{"compound": "BiSbSe4", "space_group": "#12", "method": "r2SCAN+D3(BJ)", "remark": "doubtful: it relaxed to a cell whose proportions differ from the given one's by over 8%", "atomic volume [Å^3/atom]": 27}
{"compound": "Ir6Ru2Cr", "space_group": "#12", "system": "(001)-plane biaxial strain: +0.8%", "method": "DFT (r2SCAN)", "atomic volume [Å^3/atom]": 14}
{"compound": "Au2U", "space_group": "#191", "method": "DFT (LDA)", "remark": "not the ground state", "atomic volume [Å^3/atom]": 19, "expt.": "volume 20.31 Å³/atom (diffraction)"}
{"compound": "AgSbTe2", "space_group": "Cmmm", "method": "DFT (r2SCAN)", "atomic volume [Å^3/atom]": 28, "expt.": "AgSbTe2 (P4/mmm): volume 27.91 Å³/atom (293 K, diffraction)"}
{"compound": "BaCu2P2", "space_group": "P4/nmm", "method": "DFT-PBEsol", "atomic volume [Å^3/atom]": 17}
{"compound": "Bi8AuZnRh2", "space_group": "#139", "method": "hybrid DFT (HSE06)", "atomic volume [Å^3/atom]": 26}
{"compound": "Ga2AlN3", "space_group": "Cm", "system": "Cm order with 44% unlike pairs", "method": "DFT (LDA)", "atomic volume [Å^3/atom]": 11}
{"compound": "NbTlNa2O4", "space_group": "#121", "system": "(110)-plane biaxial strain: +1%", "method": "hybrid DFT (HSE06)", "atomic volume [Å^3/atom]": 17}
{"compound": "TiSn3S4Te4", "space_group": "C2", "method": "DFT (r2SCAN)", "atomic volume [Å^3/atom]": 28}
{"compound": "Nb", "space_group": "#227", "method": "BLYP", "atomic volume [Å^3/atom]": 20, "expt.": "Nb (Im-3m): volume 18.56 Å³/atom (diffraction)"}
{"compound": "SnCu2Te3", "space_group": "#44", "system": "(010)-plane biaxial strain: +0.5%", "method": "SevenNet-l3i5 (machine-learned potential)", "atomic volume [Å^3/atom]": 30}
{"compound": "MnV15", "space_group": "#65", "method": "DFT-PBEsol", "atomic volume [Å^3/atom]": 13}
{"compound": "TaHf2S5Te", "space_group": "#156", "system": "(0001)-plane biaxial strain: +0.8%", "method": "r2SCAN+D3(BJ)", "atomic volume [Å^3/atom]": 23}
{"compound": "GdAlH6", "space_group": "R-3m", "method": "DFT-PBEsol", "atomic volume [Å^3/atom]": 8}
{"compound": "AuRbF6", "space_group": "#148", "system": "(0001)-plane biaxial strain: +1%", "method": "vdW-DF-C09", "atomic volume [Å^3/atom]": 16}
{"compound": "Ti2ZrPb3O9", "space_group": "#65", "system": "at a pressure of 6 GPa", "method": "WC", "atomic volume [Å^3/atom]": 12}
{"compound": "WRuCoSi3", "space_group": "Pmm2", "method": "DFT (r2SCAN)", "atomic volume [Å^3/atom]": 15}
{"compound": "PbBeNa2P2", "space_group": "#156", "method": "SevenNet-l3i5 (machine-learned potential)", "atomic volume [Å^3/atom]": 22}
{"compound": "C3H12InN", "space_group": "#160", "method": "HSE06+D3(BJ)", "atomic volume [Å^3/atom]": 10}
{"compound": "delta-Ni2Al3", "method": "DFT (r2SCAN)", "atomic volume [Å^3/atom]": 13}
{"compound": "PbAgTeF", "space_group": "P4/nmm", "method": "DFT-PBEsol", "atomic volume [Å^3/atom]": 22}
{"compound": "C7H8N4S", "space_group": "P21", "system": "-3% biaxial strain in the (001) plane", "method": "HSE06+D3", "atomic volume [Å^3/atom]": 10, "expt.": "unstrained C7H8N4S (P21): volume 10.49 Å³/atom (296 K, diffraction)"}
{"compound": "ordered NaBr0.5I0.5", "space_group": "#74", "method": "hybrid DFT (HSE06)", "atomic volume [Å^3/atom]": 30}
{"compound": "Pd2ZrAg", "space_group": "#194", "method": "DFT-PBEsol", "atomic volume [Å^3/atom]": 17}